Simulation summary

Task: estimate the HSEsol result for Ba₅Bi₂O₂ in #123.
Answer: volume 33.1 Å³/atom

Q: What does r2SCAN meta-GGA give for Nb₃Mo₁₃ in #166?
A: The volume is 16.0 Å³/atom.

Task: estimate the r2SCAN meta-GGA result for Hf₃MnIr₂ in #164.
Answer: volume 16.8 Å³/atom

Q: What does r2SCAN meta-GGA give for ScMn₂B₄ in #71?
A: The volume is 9.2 Å³/atom.

Task: estimate the r2SCAN meta-GGA result for MgCd₂S₃ in #36.
Answer: volume 24.4 Å³/atom

Task: estimate the r2SCAN meta-GGA result for ScHf₃Si₄ in #6.
Answer: volume 17.1 Å³/atom

Q: What does r2SCAN meta-GGA give for Ag₂MgGeTe₄ in #82?
A: The volume is 31.9 Å³/atom.

Task: estimate the r2SCAN+U result for Ni2Ge3O8 in R-3m.
Answer: volume 10.8 Å³/atom

Q: What does DFT-LDA give for Nb2Te2Se in C2/m?
A: The volume is 21.7 Å³/atom.

Task: estimate the r2SCAN meta-GGA result for ReGe₂ in #12.
Answer: volume 16.1 Å³/atom

Task: estimate the r2SCAN meta-GGA result for Nb₅SiB₂ T2 phase.
Answer: volume 14.2 Å³/atom

Task: estimate the r2SCAN+rVV10 result for BaPd2Ga in Pmmn.
Answer: volume 23.2 Å³/atom

Task: estimate the r2SCAN meta-GGA result for Na₂Mg₂(SO₄)₃ in #15.
Answer: volume 12.5 Å³/atom

Task: estimate the r2SCAN meta-GGA result for Ruddlesden–Popper Sr₃V₂O₇.
Answer: volume 12.4 Å³/atom

Q: What does r2SCAN+rVV10 give for Ca₃SnTe₄ in #221?
A: The volume is 32.0 Å³/atom.

Q: What does r2SCAN meta-GGA give for Ba₂Pt in #166?
A: The volume is 46.0 Å³/atom.

As measured, Ti2Cu3 (P4/nmm) has a volume of 13.67 Å³/atom (diffraction).
Q: What does r2SCAN+rVV10 give for Ti₂Cu₃ in #129?
A: The volume is 13.4 Å³/atom.

As measured, Cu2MgSiS4 (Pmn21) has a volume of 18.83 Å³/atom (293 K, diffraction).
Task: estimate the r2SCANh result for Cu₂MgSiS₄ in #121.
Answer: volume 18.6 Å³/atom

Q: What does r2SCAN meta-GGA give for Lu₂Se in #194?
A: The volume is 25.6 Å³/atom.

Measurements on SrFe2As2 (I4/mmm) find a volume of 19.04 Å³/atom (diffraction).
Task: estimate the r2SCAN meta-GGA result for SrFe₂As₂ in #139.
Answer: volume 20.0 Å³/atom

Task: estimate the r2SCAN meta-GGA result for Zr₂TaC₂ in #164.
Answer: volume 14.6 Å³/atom

Measurements on SrB2O4 (Pbcn) find a volume of 12.26 Å³/atom (293 K, diffraction).
Task: estimate the r2SCAN meta-GGA result for SrB₂O₄ in #60.
Answer: volume 12.3 Å³/atom

Task: estimate the r2SCAN meta-GGA result for Ba₄GaO in #63.
Answer: volume 37.0 Å³/atom

Task: estimate the HSE06 hybrid DFT result for AgClF in P21/c.
Answer: volume 27.2 Å³/atom

Task: estimate the vdW-DF3-opt2 result for Ba2Mg in I4/mmm.
Answer: volume 46.9 Å³/atom

Q: What does r2SCAN+rVV10 give for SmLuO₃ in #62?
A: The volume is 13.9 Å³/atom.

Task: estimate the r2SCAN meta-GGA result for MgCd₂ZnO₄ in #74.
Answer: volume 11.3 Å³/atom

Q: What does HSE06 hybrid DFT give for CaAl₂As₂O₇ in #155?
A: The volume is 14.6 Å³/atom.

Measurements on CaAl4O7 (C2/c) find a volume of 12.40 Å³/atom (diffraction).
Q: What does r2SCAN meta-GGA give for grossite (CaAl₄O₇)?
A: The volume is 12.4 Å³/atom.

Task: estimate the r2SCAN meta-GGA result for Mg3RuO6 in R-3.
Answer: volume 10.7 Å³/atom

Q: What does r2SCAN meta-GGA give for URuSi in Pnma?
A: The volume is 17.2 Å³/atom.

Q: What does r2SCAN+rVV10 give for TaNbS4 in Pm?
A: The volume is 19.7 Å³/atom.